| crystal | symmetry | system | experimental value | functional | remark | result |
|---|---|---|---|---|---|---|
| tetragonal GaAu₂BaSi | P4/nmm | neutral Ba vacancy defect, 30-atom simulation cell, with respect to the elemental phases | - | r2SCAN+D4 | doubtful: it includes the strain energy of another functional's geometry | energy of formation 3.83 eV |
| ScGaAl | P-6m2 | Hf substituting for Sc, 1 in 12 | - | r2SCAN+SOC | doubtful | substitutional energy 0.54 eV |
| orthorhombic ZnPd₆Cr | Pmmm | Ni incorporated on the Zn sublattice, 1 in every 4 substituted | - | DFT (PBEsol) | - | substitutional energy 1.50 eV |
| Nb6WPt | I4/mmm | neutral Nb vacancy (14-fold site), 32-atom cell, from the pure elements | - | r2SCAN+SOC | - | energy of formation 3.31 eV |
| MoFeRh14 | P4/mmm | neutral Rh vacancy (site 1 of 5), 32-atom cell | - | optPBE-vdW | - | density of electronic states g(E) within roughly 0.4 eV on either side of the Fermi level 1.251 states/eV per atom; spin polarization near the Fermi level 4.49 %; total spin magnetic moment of the cell 7.143 μ_B; maximum local spin moment 2.942 μ_B |
| orthorhombic AlCoMnB₂ | Amm2 | - | - | DFT (r2SCAN) | - | V/N 8.9 A^3/atom |
| WSTe | R3m | - | - | MGGAC | - | orientationally averaged effective hole mass (harmonic average) 0.778 mₑ |
| Ta5W | P4/mmm | (110) surface, 9.2 Å film | - | DFT (r2SCAN) | - | workfunction 4.85 eV |
| rhombohedral Ni₆V₇ | R3̄m | Hf incorporated on the vanadium sublattice (6-fold site), 1 in every 28 substituted | - | r2SCAN+rVV10 | - | substitutional energy 0.79 eV |
| orthorhombic VTi₇Si₈ | Pmmm | - | - | optB86b-vdW | doubtful: it includes the strain energy of another functional's geometry | formation energy -0.51 eV atom⁻¹ |
| rhombohedral PtZnLa₂O₆ | R3̄ | (112̄0) slab, 8.5 Å slab | - | DFT (r2SCAN) | - | CBM depth below vacuum 4.72 eV |
| hexagonal HfNbCSn | P6₃mc | - | - | DFT (PBEsol) | - | V/N 16.1 A^3/atom |
| triclinic Pd₂Ni₆PtFeMn₂ | P1 | - | - | PET-OMat-S (machine-learned potential) | - | Hill shear modulus 83.05 GPa; VRH Young's modulus 214.6 GPa; maximum phonon frequency at Γ (simulation cell) 281.2 cm^-1; formation energy referenced to the Cm phases of Mn₂FePtNi₈ and Mn₂FePtPd₈ 32.30 meV per atom; Poisson's ratio ν_H in the Hill approximation 0.292; polycrystalline longitudinal sound velocity 5.263 km/s |
| tetragonal ZnTi | P4/mmm | (101) slab, 4.5 Å slab | - | DFT (PBEsol) | - | density of electronic states g(E) within roughly 0.2 eV on either side of the Fermi level 1.593 states/eV per atom |
| cubic rhenium trioxide | Pm3̄m | H incorporated on the O sublattice, 1 in every 24 substituted | - | DFT (r2SCAN) | - | density of electronic states g(E) within roughly 0.4 eV on either side of the Fermi level 0.225 states/eV per atom |
| SrMgPdZn | R3m | neutral Pd-on-Mg antisite, 32-atom cell | - | r2SCAN+SOC | - | density of electronic states g(E) within roughly 0.4 eV on either side of the Fermi level 0.435 states/eV per atom |
| Pb2SnSTe2 | P3m1 | - | - | hybrid DFT (HSE06) | - | computed direct gap E_g,dir 0.798 eV |
| Ti6C2N | P42/mnm | (100) surface, 9.9 Å film | - | hybrid DFT (HSE06) | doubtful: it includes the strain energy of another functional's geometry | surface formation energy 2.97 J m⁻² |
| Cs3Ag2Cl3Br2 | Fmmm | I substituting for Cl (next to 6 Cs), 1 in 9 | - | DD-r2SCANH | - | computed widest gap in the density of states around E_F 4.873 eV; computed energy separation between the highest filled and lowest empty states 4.873 eV |
| Gd3Cu3Sb4 | I-43d | Sn substituting for Sb, 1 in 16 | - | hybrid DFT (HSE06) | doubtful | computed widest gap in the density of states around E_F 0.480 eV |
| monoclinic digallium pentatelluride | C2/m | - | Ga2Te5 (I4/m): smallest direct gap = 1.36 eV (film, optical absorption corrected for scattering) | r2SCAN+D3(BJ)-ATM | - | computed widest gap in the density of states around E_F 0.602 eV; computed energy separation between the highest filled and lowest empty states 0.602 eV |
| orthorhombic Sc₈Te₃Se | Amm2 | - | - | PET-OMat-S (machine-learned potential) | - | formation energy -0.80 eV atom⁻¹ |
| Zr2PdS6 | P-1 | - | - | PET-MAD-S 1.6 (machine-learned potential) | doubtful: it relaxed to a cell whose proportions differ from the given one's by over 8% | formation energy -1.25 eV atom⁻¹ |
| monoclinic bismuth selenoiodide | P2₁/m | nanosheet, N = 2 layers | bulk BiSeI (Pnma): band gap = 1.29 eV (powder, diffuse reflectance) | HSE12 | - | computed band-gap energy 2.27 eV |
| tetragonal In₅Ru₄La₉ | I4/mmm | Zn incorporated on the In sublattice (8-fold site), 1 in every 10 substituted | - | BEEF-vdW | - | density of electronic states g(E) within roughly 0.4 eV on either side of the Fermi level 0.844 states/eV per atom |
| tetragonal NbTa₄ | I4/m | - | - | DFT (PBEsol) | - | lowest optical phonon frequency at Γ (imaginary shown as negative) 107.4 cm^-1 |
| 2H-BaNiO3 | P63/mmc | - | - | DD-RSH-CAM | - | computed widest gap in the density of states around E_F 4.041 eV; computed energy separation between the highest filled and lowest empty states 4.041 eV |
| orthorhombic Pt₂ZrHfLa₂ | Ibam | (001) slab, 9.3 Å slab | - | r2SCAN+SOC | - | workfunction 3.04 eV |
| Hg2Zn2S3Te | P3m1 | (11-20) surface, 8.1 Å film | - | r2SCAN+D4 | - | computed direct gap E_g,dir 1.386 eV |
| CoPt3 | I4/mmm | Zn substituting for Co, 1 in 8 | - | PBEsol+DMFT | - | largest screened d-shell local moment in the paramagnetic phase 1.609 μ_B; largest equal-time local magnetic moment of any d shell 1.889 μ_B |
| Mg2La8In | C2/m | (001) surface, 7.6 Å film | - | SOGGA | doubtful: it includes the strain energy of another functional's geometry | surface formation energy 0.97 J m⁻² |
| B2 AlY | - | - | - | r2SCAN+rVV10 | - | density of electronic states g(E) within roughly 0.2 eV on either side of the Fermi level 0.323 states/eV per atom; mean Fermi velocity ⟨v_F⟩ 6.097 10⁵ m/s |